First-principles data

r2SCAN run on Au₅Ga₂Ge₂(100) surface (No. 12), 10.7 Å thick layer finished: work function = 4.60 eV
PBEsol run on Ba₄Ca₅Sr₄(100) surface (No. 87), 22.2 Å thick layer finished: work function = 2.40 eV
N12 run on CuInSn(100) surface (No. 129), 4.5 Å thick layer finished: work function = 3.79 eV
PBEsol run on Co₂CuPt₂(110) surface (No. 44), 8.5 Å thick layer finished: work function = 5.32 eV
HSEsol run on Al₃Y₄Zn(110) surface (No. 123), 7.5 Å thick layer finished: work function = 3.74 eV
MVS run on Hf₄InMgN₂(112̄0) surface (No. 187), 8.0 Å thick layer finished: work function = 3.38 eV
r2SCAN run on Pt₃Ti₂(010) surface (No. 63), 9.5 Å thick layer finished: work function = 4.59 eV
HSE06 run on C₂GeInTi₄(112̄0) surface (No. 187), 4.6 Å thick layer finished: work function = 3.62 eV
WC run on Ti3InN (C2/m), (100) surface, 17.7 Å film finished: work function = 3.64 eV
HSE06 run on MgSc3Fe2 (P4/mmm), (110) surface, 11.0 Å film (remark: doubtful) finished: work function = 3.41 eV
HSE06 run on AsLaORh(100) surface (No. 129), 6.1 Å thick layer finished: work function = 3.67 eV
PBEsol run on Ga₂Sr₅(001) surface (No. 15), 12.1 Å thick layer finished: work function = 2.84 eV
r2SCAN run on Ge₃NbTi₄(100) surface (No. 140), 10.0 Å thick layer finished: work function = 4.20 eV
r2SCAN run on NiTi (P21/m), (001) surface, 18.6 Å film finished: work function = 3.99 eV
r2SCAN run on AgAl, (100) slab, ≈9-Å-thick layer, film plane {110} in the underlying cubic frame, outermost Al exchanged for In finished: work function = 4.13 eV
HSE06 run on AlBTa(100) surface (No. 63), 9.9 Å thick layer finished: work function = 4.50 eV
PBEsol run on In₂Ni(010) surface (No. 70), 4.7 Å thick layer (remark: doubtful: the k-mesh, or the interpolation on it, may be too coarse) finished: work function = 4.24 eV
PBEsol run on AlPt₅(100) surface (No. 12), 17.2 Å thick layer finished: work function = 5.44 eV
GAM run on HITeZr, substitutional Sb on the Te site (Sb_Te) in a sheet, 1-in-9 replacement (remark: doubtful) finished: work function = 4.08 eV
PBEsol run on RuRh2NiAl4 (P4mm), (110) surface, 4.2 Å film finished: work function = 4.80 eV
r2SCAN run on AgAu(001) surface (No. 74), 12.1 Å thick layer finished: work function = 4.54 eV
LDA run on cobalt(II) telluride (No. 129), nanosheet, 2-layer slab finished: work function = 4.33 eV
r2SCAN run on AsGeNiZr(100) surface (No. 129), 5.6 Å thick layer finished: work function = 4.50 eV
r2SCAN run on L12 FePd₃(311) surface, 6.9 Å thick layer finished: work function = 4.64 eV
HSE06 run on Mg₂RhZr(100) surface (No. 139), 4.3 Å thick layer finished: work function = 3.62 eV
PBEsol run on Ti2MoMn3, (110) film, about 8 Å thick, with Re for the outermost Mn finished: work function = 5.00 eV
PBEsol run on Ir₃Ni(112̄0) surface (No. 187), 4.0 Å thick layer finished: work function = 4.98 eV
PBEsol run on BaCoLa₂(112̄0) surface (No. 164), 10.1 Å thick layer finished: work function = 2.70 eV
r2SCAN run on Fe₅NbV₄(110) surface (No. 123), 5.9 Å thick layer (remark: doubtful) finished: work function = 4.51 eV
HSE06 run on K₂PdTe₂(100) surface (No. 71), 10.0 Å thick layer finished: work function = 3.47 eV
LDA run on Ga₃Mg₂Ni, (010) slab, thickness ≈ 8 Å, indices referred to the ordered cell, Li substituted for the outermost Mg finished: work function = 3.35 eV
LDA run on iron(001) surface (No. 225), 3.4 Å thick layer finished: work function = 5.07 eV [experimental value: Fe (Im-3m): work function 4.67 eV ((001) face)]